First-principles data

Formula & Symmetry & Method & Average volume per atom [A^3/atom] & experiment \\
\hline
BaPt2Al & R-3m & r2SCAN & 23.5 & - \\
Li3CuH4 & Pmn21 & r2SCAN & 9.0 & - \\
CoPdSi & P4/nmm & r2SCAN & 12.5 & - \\
Eu$_2$Si$_5$N$_8$ & Pmn2$_1$ & r2SCAN & 12.1 & volume = 12.11 Å³/atom (293 K, diffraction) \\